Calculations on Rb2Sn2O3 (R-3m, rhombohedral) (+2.4% shear strain between [1-100] and [0001]) with PBEsol (remark: doubtful) yield a static relative permittivity of 10.6.
With PBEsol, we obtain for ZrTi3N4 (Pm-3m) an average volume per atom of 10.0 Å3/atom.
With LDA, we obtain for GeC2O4 (C2/c, monoclinic) (remark: doubtful: it includes the strain energy of another functional's geometry) an E_f of -1.31 eV/atom.
With PET-MAD-S 1.6 (machine-learned potential), we obtain for C40 CrSi2 (P6222) (-2% uniaxial strain along [11-20]) an average volume per atom of 11.5 Å3/atom. Measurements on unstrained CrSi2 (P6422) find a volume of 12.02 Å³/atom (diffraction).
With MACE-MPA-0 (machine-learned potential), we obtain for NiCo2HfO6 (R3, rhombohedral) (+2.4% biaxial strain in the (0001) plane) a total energy per atom referenced to zero strain of 9.846 meV atom⁻¹ and an average of the two in-plane principal stresses (tension taken as positive) of 6.238 GPa.
Calculations on Sc3InGa2Al4P10 (C2, monoclinic) with HSE06 yield an average distance from the P site to its 4 nearest neighbors of 2.448 angstrom.
Calculations on LaTaO4 (Cmc21, orthorhombic) with HSE06 yield a maximum distance from O to its first-shell neighbors of 2.081 angstrom.
With PET-OMAD-S (machine-learned potential), we obtain for YSc3In2N6 (Amm2, orthorhombic) (-2.4% biaxial strain in the (001) plane) a total energy per atom referenced to zero strain of 16.03 meV atom⁻¹ and an average of the two in-plane principal stresses (tension taken as positive) of -9.202 GPa.